Simulation summary

Q: What does SevenNet-0 (machine-learned potential) give for Ni2CuSn in R3m (-2% biaxial strain in the (0001) plane)?
A: The volume is 13.2 A^3/atom.
As measured, unstrained Ni2CuSn (Fm-3m) has a volume of 13.05 Å³/atom (diffraction).

Task: estimate the PBE result for hexagonal Mn3Ni3SbP2 in #174.
Answer: volume 12.7 A^3/atom